Calculated properties

Formula, Space group, experiment, Method, Linear pressure coefficient of E_g [meV/GPa], Computed volume deformation potential of the band gap a_V [eV], Computed dE_g^dir/d ln V [eV], Bulk modulus under hydrostatic loading [GPa]
LaVO4, P21/c, bulk modulus = 99 GPa (equation of state), DFT (r2SCAN), 8.2, -0.85, -1.32, 105